Computed values

According to LDA, YHfIn2 in P4/mmm has a formation energy per atom of -0.33 eV atom⁻¹.
According to HSE06, Fr₂K₂OCl₂ in I4/mmm has a formation energy per atom of -1.58 eV atom⁻¹.
According to SevenNet-0 (machine-learned potential), Ti₄In₃ in P6/mmm has a formation energy per atom of 0.04 eV atom⁻¹.
At the PET-OMAD-S (machine-learned potential) level, ordered Mg₀.₂₅Hg₀.₅Zn₀.₂₅S in I-42m shows a formation energy per atom of -0.65 eV atom⁻¹.
According to TM, Sr₂AuP in Fm-3m has a formation energy per atom of -0.85 eV atom⁻¹.
According to r²SCAN+rVV10, FeAl in Cmcm has a formation energy per atom of -0.08 eV atom⁻¹. In the lab, FeAl (Pm-3m) shows a formation enthalpy of -50 kJ/mol, or -0.26 eV/atom (thermochemical measurement).
According to AM05, Mg₃Pt₂Ag in P4/mmm has a formation energy per atom of -0.60 eV atom⁻¹.
According to r²SCAN, Mg₅GaSn in P4/mmm has a formation energy per atom of -0.14 eV atom⁻¹.
At the PBEsol level, LiHgI₃ in C2/m shows a formation energy per atom of -0.83 eV atom⁻¹.
At the r²SCAN+D4 level, SrAgPO4 in Cmcm shows a formation energy per atom of -2.40 eV atom⁻¹.
According to LDA, Bi2SSe2 in C2/m has a formation energy per atom of -0.39 eV atom⁻¹.
At the HSE06 level, RhPtCu₂Te₈ in C2/m shows a formation energy per atom of -0.29 eV atom⁻¹.
According to r²SCAN+D3(BJ), ordered CuBr₁.₅Cl₀.₅ in Pm (remark: doubtful) has a formation energy per atom of -0.62 eV atom⁻¹.
According to r²SCAN+D3(BJ), ordered Mg₀.₅Cd₀.₅Te in Pm has a formation energy per atom of -0.71 eV atom⁻¹.
At the LDA level, Zr3S3SeTe2 in P31m shows a formation energy per atom of -1.36 eV atom⁻¹.
According to PBEsol, SrCd2As2 in R-3m has a formation energy per atom of -0.43 eV atom⁻¹.